Simulation summary

GdFeO3 in Pnma | r²SCANh | atomic volume 11.4 A^3/atom; vs experimental value: volume 11.50 Å³/atom (diffraction)
trigonal MgBr2 in P-3m1 | HSE06+D3 | atomic volume 25.5 A^3/atom
eulytine-type Bi4Ge3O12 | vdW-DF-cx | atomic volume 15.2 A^3/atom; vs experimental value: volume 15.22 Å³/atom (diffraction)
Cs3As in P63cm | r²SCAN+D4 | atomic volume 47.2 A^3/atom; vs experimental value: volume 46.77 Å³/atom (293 K, diffraction)
spinel CdFe2O4 in Fd-3m | r²SCAN+rVV10 | atomic volume 11.7 A^3/atom
1T-TiS2 in P-3m1 | rev-vdW-DF2 | atomic volume 18.8 A^3/atom; vs experimental value: volume 18.96 Å³/atom (diffraction)
orthorhombic GdSi in Pnma | optB86b-vdW | atomic volume 22.0 A^3/atom; vs experimental value: volume 22.12 Å³/atom (diffraction)
rhombohedral Th3N4 in R-3m | HSE06+D3 | atomic volume 16.3 A^3/atom; vs experimental value: volume 16.96 Å³/atom (diffraction)
cubic Cr23C6 in Fm-3m | optB86b-vdW | atomic volume 9.9 A^3/atom; vs experimental value: volume 10.41 Å³/atom (diffraction)
hexagonal perovskite Ba3MgSb2O9 | HSE06 | atomic volume 14.3 A^3/atom; vs experimental value: volume 14.21 Å³/atom (diffraction)
CdSb in Pbca | r²SCAN0 | atomic volume 28.9 A^3/atom; vs experimental value: volume 28.46 Å³/atom (diffraction)
marcasite-type RuP2 | B3LYP | atomic volume 15.0 A^3/atom; vs experimental value: volume 14.42 Å³/atom (diffraction)
FeB-type TiSi in Pnma | PET-OMat (a learned potential that was trained on PBE), at its own relaxed structure and not DFT's | atomic volume 14.9 A^3/atom
tetragonal LaAu2Ge2 in I4/mmm | B3LYP | atomic volume 22.2 A^3/atom
monoclinic YCl3 in C2/m | RPBE | atomic volume 39.9 A^3/atom; vs experimental value: volume 31.05 Å³/atom (diffraction)
tetradymite-type Sb2Te2Se in R-3m | RPBE (remark: it relaxed far from the starting structure) | atomic volume 40.4 A^3/atom; vs experimental value: volume 30.32 Å³/atom (302 K, diffraction)
dolomite CaMg(CO3)2 in R-3 | LAK | atomic volume 10.7 A^3/atom; vs experimental value: volume 10.67 Å³/atom (diffraction)
C40 NbSi2 in P6222 | MACE-MPA-0 (a learned potential that was trained on PBE), at its own relaxed structure and not DFT's | atomic volume 14.7 A^3/atom; vs experimental value: volume 14.60 Å³/atom (diffraction)
ThCr2Si2-type BaPd2As2 | rev-vdW-DF2 | atomic volume 21.2 A^3/atom
cubic Pd2HfGa in Fm-3m | SCAN | atomic volume 15.9 A^3/atom
rhombohedral LaIr3 in R-3m | PET-MAD (a learned potential that was trained on r²SCAN), at its own relaxed structure and not DFT's | atomic volume 18.7 A^3/atom
orthorhombic Mn3B4 in Immm | r²SCAN | atomic volume 8.1 A^3/atom; vs experimental value: volume 8.24 Å³/atom (diffraction)
SrZrO3 in Pnma | HSE06+D3 | atomic volume 13.4 A^3/atom; vs experimental value: volume 13.79 Å³/atom (diffraction)
orthorhombic BaNiF4 in Cmc21 | r²SCAN0 | atomic volume 14.4 A^3/atom; vs experimental value: volume 14.59 Å³/atom (296 K, diffraction)